Calculated properties

HSE predicts that 2H-molybdenum ditelluride [P6₃/mmc] (uniaxial strain ε = -0.5% along [0001]) has a calculated direct band gap of 1.406 eV. In the lab, MoTe2 (P63/mmc) shows a smallest direct gap of 1.06 eV (roughly, as the A exciton's energy, at an unstated temperature, by spectroscopic ellipsometry, on exfoliated multilayer flakes).
HSE predicts that Be₅Se₂Te₃ [I4̄m2] has an average volume per atom of 20.1 Å^3/atom.
r²SCAN gives Ir₃Pt [P4/mmm] a near-Fermi-level density of states (DOS, window half-width ≈ 0.2 eV) of 0.989 states/eV per atom, a Fermi-surface average of vF of 5.227 10⁵ m/s, an unscreened plasma energy averaged over polarisation directions of 8.033 eV, a bare in-plane plasma frequency ωp,ab of 8.413 eV, a ħω_p,c of 7.211 eV and a (ρλ)_avg over directions of 4.799 10⁻¹⁶ Ω m².
r²SCAN gives delafossite CuAlO2 [R-3m] an a of 2.845 Å, a lattice constant c of 16.94 Å, a crystal density of 5.140 g/cm3, a nearest-neighbor distance averaged over all atoms of 1.872 Å and an average bond length from O to its 4 closest atoms of 1.893 Å. As measured, CuAlO2 (R-3m) has a = 2.857, c = 16.939 Å (delafossite) and a density of 5.06 g/cm³ (delafossite).
r²SCAN predicts that Hg₂Cd₂Se₃Te [Pm] (-0.75% equibiaxial strain in (100)) has an average volume per atom of 30.5 Å^3/atom.
r²SCAN predicts that AgIn2BiS2 [I-4m2] has a formation energy from the elements of -0.31 eV atom⁻¹.
r²SCAN predicts that wolframite-type ScTaO4 [P2/c] has a formation energy from the elements of -3.49 eV atom⁻¹.
r²SCAN gives Ba2BiTaO6 [R-3] (+2% biaxial strain in the (10-10) plane, other dimensions held) a nearest-neighbor distance averaged over all atoms of 2.197 Å, a shortest O–X distance (X in the first shell) of 2.008 Å and a longest O–X distance (X = first-shell neighbor) of 2.013 Å.
MACE-MPA-0 (machine-learned potential) predicts that Mg₂SnGeAs₄ [I4̄] has a minimum optical phonon frequency ω_min at the Γ point (imaginary modes negative) of 59.96 1/cm.
HSE gives Ta₄Ni₃ [P6/mmm] a near-Fermi-level density of states (DOS, window half-width ≈ 0.4 eV) of 0.657 states/eV per atom, a Voigt–Reuss–Hill shear modulus of 129.0 GPa, a Hill Young's modulus EH of 325.4 GPa, an elastic modulus C11 of 433.9 GPa, an elastic modulus C12 of 120.2 GPa and an elastic modulus C13 of 126.8 GPa.
PET-OMat-S+D3(BJ) (machine-learned potential) predicts that CsRbK2Br4 [P2/m] (on the lattice of CsRbK2Cl4) (remark: without LO-TO splitting) has a highest Γ-point phonon frequency of 163 1/cm.
r²SCAN gives GaN (gallium nitride) (uniaxial strain ε = -1.2% along [11̄00]) an a of 3.164 Å, a lattice constant c of 5.203 Å, a crystal density of 6.117 g/cm3, a nearest-neighbor distance averaged over all atoms of 1.941 Å, a shortest Ga–X distance (X in the first shell) of 1.941 Å and a longest Ga–X distance (X = first-shell neighbor) of 1.955 Å. In the lab, unstrained GaN (P63mc) shows a = 3.18, c = 5.17 Å and a density of 6.1 g/cm³ (298 K).
GGA-PBEsol gives Sr2HfTe4 [Pbam] (remark: doubtful: the gap is so narrow that the bands may be inverted) an average electron effective mass of 0.36 m₀.
DD-RSH-CAM gives LiNbSeO6 [R3] (on the lattice of LiNbTeO6) a calculated energy band gap of 3.31 eV.
r²SCAN gives Cs2NaTa3O9 [P-3m1] (remark: without LO-TO splitting) a highest Γ-point phonon frequency of 835 1/cm.
r2SCAN+rVV10 gives Y₂LuFeO [P4/mmm] (at a pressure of 15 GPa) a calculated energy band gap of 0.00 eV.
HSE predicts that GeSi2C3 [P3m1] has a calculated direct band gap of 4.041 eV.
r2SCAN+D3(BJ)-ATM gives BaBiBO₄ (barium bismuth oxyborate) [C2/m] an average electron effective mass of 0.77 m₀.
MACE-MPA-0 (machine-learned potential) gives Hf2Ir [P4/mmm] (remark: without LO-TO splitting) a highest Γ-point phonon frequency of 144 1/cm.
r2SCAN+D4 predicts that Na₃TeF [Pm3̄m] has a static dielectric constant κ of 9.2.
r²SCAN gives SrScGa [P4/nmm] (keeping the SrScSn lattice) a near-Fermi-level density of states (DOS, window half-width ≈ 0.2 eV) of 0.548 states/eV per atom.
vdW-DF-C09 gives AgYTe₂ [R3m] (remark: without LO-TO splitting) a highest Γ-point phonon frequency of 219 1/cm.
r²SCAN gives Ga₃Al₂PAs₄ [R3m] a minimum optical phonon frequency ω_min at the Γ point (imaginary modes negative) of 49.10 1/cm.
GGA-PBEsol predicts that infinite-layer SrCuO₂ (uniaxial strain ε = +1.5% along [100]) (remark: without LO-TO splitting) has a highest Γ-point phonon frequency of 535 1/cm. In the lab, unstrained SrCuO2 (Cmcm) shows a highest zone-centre phonon of 580 cm⁻¹ (single crystal, polarized far-infrared reflectivity fit).